Calculated properties

- NiPt4Ba2Ge3 in P-4m2, tetragonal: DFT (r2SCAN) lattice constant a 4.450 Å, lattice constant c 10.26 Å
- NbTa2O6 in P4_2/mnm, tetragonal, Fe_Nb center, 1 out of 4: hybrid DFT (HSE06) (remark: doubtful: the cells may be in different spin or electronic states, so their differences needn't come from the stated change) density of states within about 0.4 eV of the Fermi level 0.043 states/eV per atom
- Ag2SrSeTe (11-20) surface in P3m1, trigonal, slab thickness = 9.0 Å: DFT (r2SCAN) ionization energy 4.55 eV
- B2 AlCo in Pm-3m, cubic, B_Al center, 12.5% B doping: HSE12 (remark: doubtful: the k-mesh, or the interpolation on it, may be too coarse) density of states within about 0.4 eV of the Fermi level 0.219 states/eV per atom
- BaRhIrSn2 in I-4m2, Sr substituting for Ba, 1 in 5: r2SCAN+D3(BJ)-ATM density of states within about 0.4 eV of the Fermi level 0.406 states/eV per atom
- Ga2Se5 in C2/m, sheet, 1 layer: MGGAC calculated band gap 2.23 eV
- NaO in P6_3/mmc, hexagonal: DFT (PBEsol) volume 12.4 Å³/atom; vs lab value: NaO (P-62m): volume = 12.48 Å³/atom (diffraction)
- GaTa5Si2 in Fmmm, orthorhombic, Cd_Ga center, 1 out of 4: DFT (PBEsol) substitution energy 2.05 eV